When Ga₂TeS (space group P-3m1) (+4.5% shear strain between [1-100] and [0001]) is calculated with GW (G0W0@PBEsol), the calculated energy band gap is 1.49 eV.

We ran rMGGAC on Tl2TeCl2Br4 (space group I4/m) and found that its calculated energy band gap is 2.63 eV.

We ran r2SCAN+D4 on InGaSSe (space group Cm) (-0.75% biaxial strain in the (001) plane) and found that its calculated energy band gap is 1.61 eV.

When Hf₃RuGa₂ (space group P4/mmm) is calculated with PBEsol, the calculated energy band gap is 0.00 eV.

As measured, unstrained TiAs (P63/mmc) has a band gap of 0 eV (metallic, no gap). We ran r2SCAN on TiAs (space group P-6m2) (-3% biaxial strain in the (0001) plane) and found that its calculated energy band gap is 0.00 eV.

We ran optB88-vdW on fergusonite LuTaO₄ (space group C2/c) (-1.5% uniaxial strain along [001]) and found that its calculated energy band gap is 4.11 eV.

When GaAl₅N₆ (space group P3m1) (-1% uniaxial strain along [0001]) is calculated with r2SCAN, the calculated energy band gap is 3.48 eV.

We ran HSEsol on SrCaCd (space group P4/nmm) and found that its calculated energy band gap is 0.00 eV.

Experiment gives Sr3NSb (Pm-3m) an optical gap of 1.15 eV (at an unstated temperature, by diffuse reflectance, on a powder). When antiperovskite Sr3NSb (space group Pm-3m) (-2% biaxial strain in the (001) plane) is calculated with WC (remark: doubtful: the gap is so narrow that the bands may be crossed or inverted), the calculated energy band gap is 0.09 eV.

When Hf3ZrTa2N6 (space group C2) is calculated with PBEsol, the calculated energy band gap is 0.00 eV.

We ran HSE06 on LaAlF₆ (space group Fm-3m) and found that its calculated energy band gap is 9.28 eV.

When IrInO4 (space group P21/c) is calculated with HISS (remark: doubtful), the calculated energy band gap is 1.28 eV.

When CaH₄O₂BrCl (space group Cm) is calculated with HSE06, the calculated energy band gap is 6.11 eV.

We ran HSE06+D3(BJ) on LiHgCl₃ (space group C2/m) and found that its calculated energy band gap is 3.69 eV.

When Sr2PbSiCl2 (space group C2/c) is calculated with HISS, the calculated energy band gap is 0.00 eV.

When Ga3AlAsSb3 (space group Cm) is calculated with PBE0, the calculated energy band gap is 1.37 eV.

When CsInS₂ (space group R-3m) is calculated with LAK, the calculated energy band gap is 2.61 eV.

We ran r2SCAN on Cr₂In (space group I4/mmm) and found that its calculated energy band gap is 0.00 eV.

We ran HSE06 on Al₃PSb₂ (space group P3m1) (on the lattice of Ga3PSb2) and found that its calculated energy band gap is 1.02 eV.

When Mg₂ScPd₂ (space group C2/m) (+1.6% uniaxial strain along [001], other dimensions held) is calculated with HISS+SOC (remark: doubtful: it relaxed to a cell whose proportions differ from the given one's by over 8%), the calculated energy band gap is 0.00 eV.

We ran HSE06 on HfIrCu (space group Cmcm) (+1.6% biaxial strain in the (010) plane, other dimensions held) and found that its calculated energy band gap is 0.00 eV.

We ran r2SCAN on Ba2LaNbO6 (space group I4/m) (-1.6% uniaxial strain along [100]) and found that its calculated energy band gap is 3.57 eV.

When In2Se (space group P-3m1) is calculated with HSE03, the calculated energy band gap is 0.00 eV.

As measured, KSnSb (P63mc) has an optical gap of 0.54 eV (from a Tauc plot for an indirect gap, at an unstated temperature, by diffuse reflectance). When KSnSb (space group R3m) is calculated with HSE06, the calculated energy band gap is 0.80 eV.

We ran rVV10 on MgBi₂Te₄ (space group R-3m) and found that its calculated energy band gap is 0.45 eV.

When Eu₃Sn₂Se₂Te₃ (space group R3m) is calculated with HSE06, the calculated energy band gap is 0.66 eV.

When Ba₂AgAs (space group R-3m) is calculated with HSE06, the calculated energy band gap is 1.24 eV.

When BaMg₂O₃ (space group Immm) (-2.25% biaxial strain in the (010) plane) is calculated with HSEsol, the calculated energy band gap is 4.60 eV.

We ran PBEsol+D3(BJ) on BeCd₂Te₃ (space group P3m1) (+1.2% biaxial strain in the (0001) plane) and found that its calculated energy band gap is 1.21 eV.

We ran PBEsol on Na₂AgCuTe₂ (space group P-6m2) and found that its calculated energy band gap is 0.25 eV.

In experiments on AgCuS (room-temperature orthorhombic (beta), Cmc21), the band gap is 1.25 eV (powder, 300 K, diffuse reflectance). When AgCuS (space group P63/mmc) is calculated with PBEsol, the calculated energy band gap is 0.00 eV.

We ran PBE0-1/3 on MgInAlTe₄ (space group I-4) (+2% uniaxial strain along [100]) and found that its calculated energy band gap is 3.37 eV.